{"formula": "NiPt", "sg": "R-3m, #166", "xc": "r²SCAN", "average volume per atom [Å^3/atom]": 13.4}
{"formula": "ZnNi2ZrO5", "sg": "Pmma, #51", "xc": "r²SCAN+U", "energy gain of the FM state over the most stable alternative spin configuration [meV per magnetic atom]": -108}
{"formula": "SrGa2BiAs", "sg": "Pm", "xc": "r²SCAN+rVV10", "B0 [GPa]": 45}
{"formula": "Y5Cu6", "sg": "Cmmm, #65", "xc": "r²SCAN", "crystal density [g/cc]": 6.02, "energy above the convex hull of competing phases [meV atom⁻¹]": 18, "atomisation energy per atom [eV/atom]": 4.22, "DOS(EF) [per eV per atom]": 0.68}
{"formula": "GeV4O8", "sg": "F-43m, #216", "case": "element: Li", "xc": "the filling of voids (a learned potential's choice of filling)", "number of Li atoms inserted per formula unit": 1}
{"formula": "ZrNiAsH", "sg": "P-6m2", "case": "(11-21) surface, no spin", "xc": "r²SCAN", "surface formation energy [J/m^2]": 1.15}
{"formula": "SrYMgZr2N5(01-14) slab", "sg": "P3m1, #156", "xc": "r²SCAN", "surface formation energy [J/m^2]": 1.19}
{"formula": "YVS3", "sg": "C2/m", "xc": "r²SCAN+rVV10", "average volume per atom [Å^3/atom]": 21.1}
{"formula": "Ni2Pd3", "sg": "R-3m, #166", "xc": "r²SCAN", "net spin moment [μ_B/atom]": 0.00}
{"formula": "Mn2CoGa(211) slab", "sg": "P4_2/mnm, #136", "xc": "r²SCAN", "E_vac − EF [eV]": 4.38}
{"formula": "MnFe2O4", "sg": "P3m1", "xc": "r²SCAN+U+rVV10", "crystal density [g/cc]": 4.76, "energy above the convex hull of competing phases [meV atom⁻¹]": 108, "lab value": "MnFe2O4 (spinel, Fd-3m): density = 5 g/cm³ (293 K)"}
{"formula": "PbAuInO5", "sg": "P-1, #2", "xc": "r²SCAN+rVV10", "average volume per atom [Å^3/atom]": 13.2}
{"formula": "beta-sodium manganese(III) oxide", "xc": "r²SCAN+U", "average volume per atom [Å^3/atom]": 10.8, "lab value": "volume = 10.84 Å³/atom (diffraction)"}
{"formula": "AlTiTaN4", "sg": "P2_1/c, #14", "xc": "r²SCAN", "net spin moment [μ_B/atom]": 0.00}
{"formula": "Co4ZnGa3(321) slab", "sg": "Im-3m, #229", "xc": "r²SCAN", "surface formation energy [J/m^2]": 1.94}
{"formula": "Ba4CaGe", "sg": "P21/m", "xc": "r²SCAN", "max. atomic moment [Bohr magnetons]": 0.07, "saturation magnetisation μ_0M_s [T]": 0.00, "absolute spin polarisation at the Fermi level [%]": 0.00, "energy gain of the FM state over the most stable alternative spin configuration [meV per magnetic atom]": -136}